Simulation summary

Calculations on Ag$_{11}$CuSn$_{4}$ (space group Fmm2) (+3% (010) biaxial strain) with DFT-r2SCAN yield a calculated VBM–CBM gap of 0.00 eV.
Calculations on HfO$_{8}$V$_{3}$ (space group Pmmm) (lattice fixed to that of TiV$_{3}$O$_{8}$) with DFT-PBEsol yield a calculated VBM–CBM gap of 0.00 eV.
Calculations on Ge$_{5}$N$_{8}$Si (space group Cc) with DFT-HSE06 yield a calculated VBM–CBM gap of 4.25 eV.
Calculations on Ga$_{2}$GeMgN$_{4}$ (space group Pmm2) with HSE06@PBE yield a calculated VBM–CBM gap of 2.33 eV.
Calculations on a sheet of BAs with r2SCAN+D3(BJ) yield a calculated VBM–CBM gap of 0.98 eV.
Calculations on H$_{2}$O$_{4}$Se (space group P2$_{1}$2$_{1}$2$_{1}$) with DFT (LDA) yield a calculated VBM–CBM gap of 3.50 eV.
With DFT (LDA), we obtain for SnTiO2 (space group R-3m) a calculated VBM–CBM gap of 0.00 eV.
With DFT-HSE06, we obtain for 4H-silicon carbide (space group P6$_{3}$mc) (at 2 GPa) a calculated VBM–CBM gap of 3.20 eV. In experiments on SiC (4H, P63mc) at ambient pressure, the band gap is 3.26 eV (indirect).
With GW (G0W0 from PBE), we obtain for HfO$_{8}$Ti$_{3}$ (space group C2/m) a calculated VBM–CBM gap of 3.34 eV.
Calculations on LuTaO$_{4}$ (lutetium tantalate) (space group Cmmm) with DFT-PBEsol yield a calculated VBM–CBM gap of 2.63 eV.
With DFT-PBE, we obtain for ferroelectric orthorhombic zirconium dioxide a calculated VBM–CBM gap of 3.86 eV. In the lab, ZrO2 (phase not stated) shows a band gap of 5.8 eV.
Calculations on Al$_{8}$Co$_{3}$Ir$_{5}$ (space group Amm2) (+1% (100) biaxial strain) with DFT (LDA) yield a calculated VBM–CBM gap of 0.00 eV.
With HSE06@PBE, we obtain for MoSeTe$_{3}$W (space group P3m1) (+2.25% [11-20]/[1-100] shear strain) a calculated VBM–CBM gap of 1.05 eV.
Calculations on wurtzite boron nitride (+1% (10-10) biaxial strain) with GFN1-xTB (tight binding) yield a calculated VBM–CBM gap of 9.29 eV. Experimentally, unstrained BN (hexagonal, P63/mmc) has a band gap of 6.4 eV (approximate).
Calculations on AlN$_{2}$Sc (space group P3m1) with revPBE yield a calculated VBM–CBM gap of 3.15 eV.
With GW (G0W0 from PBE), we obtain for fluorite CdF2 (space group Fm-3m) a calculated VBM–CBM gap of 5.60 eV. Experimentally, it has a band gap of 8.0 eV (cubic fluorite).
With GW (G0W0 from PBEsol), we obtain for MgZn3O4 (space group Amm2) (-3% uniaxial strain along [010], other dimensions held) a calculated VBM–CBM gap of 2.57 eV. In the lab, MgZn3O4 (alloy, P63mc) shows a band gap of 3.83 eV (film, optical absorption).
With DFT (LDA), we obtain for GaInN$_{4}$Sc$_{2}$ (space group Pmm2) (+1% (001) biaxial strain, out-of-plane dimension fixed) a calculated VBM–CBM gap of 1.45 eV.
Calculations on ZrHfO4 (space group R-3m) with GW (G0W0 from PBE) yield a calculated VBM–CBM gap of 5.03 eV.
Calculations on HfTeF2 (space group P4/mmm) with B3LYP yield a calculated VBM–CBM gap of 0.88 eV.
With PW91, we obtain for InN$_{3}$Sc$_{2}$ (space group P-3m1) a calculated VBM–CBM gap of 1.05 eV.
Calculations on AsGa$_{2}$Sb (space group P-4m2) with DFT-r2SCAN yield a calculated VBM–CBM gap of 0.67 eV. Experiment gives GaAs0.5Sb0.5 (alloy, F-43m) a band gap of 0.81 eV.
Calculations on cubic SrF2 (space group Fm-3m) with GW (G0W0 from PBE) yield a calculated VBM–CBM gap of 9.94 eV.
With DFT-PBEsol, we obtain for GeSi (space group Cm) a calculated VBM–CBM gap of 0.39 eV. In the lab, Si0.5Ge0.5 (alloy, amorphous) shows an optical gap of 1.43 eV (film, hydrogenated a-Si,Ge:H, about 50 at.% Ge, magnetron sputtered, Tauc plot).
Calculations on Li2BiNbO6 (space group R3) with DFT-PBEsol yield a calculated VBM–CBM gap of 1.51 eV.
With DFT-HSE06, we obtain for a nanosheet of GaNaSSe a calculated VBM–CBM gap of 0.00 eV.
With DFT-r2SCAN, we obtain for VMoGeSi3 (space group Amm2) (at 3 GPa) a calculated VBM–CBM gap of 0.00 eV.
With DFT (LDA), we obtain for AuLi$_{2}$ (space group I4/mcm) a calculated VBM–CBM gap of 0.00 eV.
With DFT-r2SCAN, we obtain for CaO$_{2}$ (calcium peroxide) (space group I4/mmm) (lattice fixed to that of SrO$_{2}$) a calculated VBM–CBM gap of 3.17 eV.
With BLYP, we obtain for NiAs-type chromium monotelluride (-1.2% (11-20) biaxial strain) a calculated VBM–CBM gap of 0.00 eV. As measured, unstrained CrTe (B8_1 (NiAs type), P63/mmc) has a band gap of 0 eV (metallic, no gap).
With DFT (LDA), we obtain for CuIn$_{2}$ (space group I4/mcm) (at 20 GPa) a calculated VBM–CBM gap of 0.00 eV.
With DFT (LDA), we obtain for GeLi$_{2}$O$_{6}$W (space group R-3) (+3.6% (10-10) biaxial strain, out-of-plane dimension fixed) a calculated VBM–CBM gap of 2.28 eV.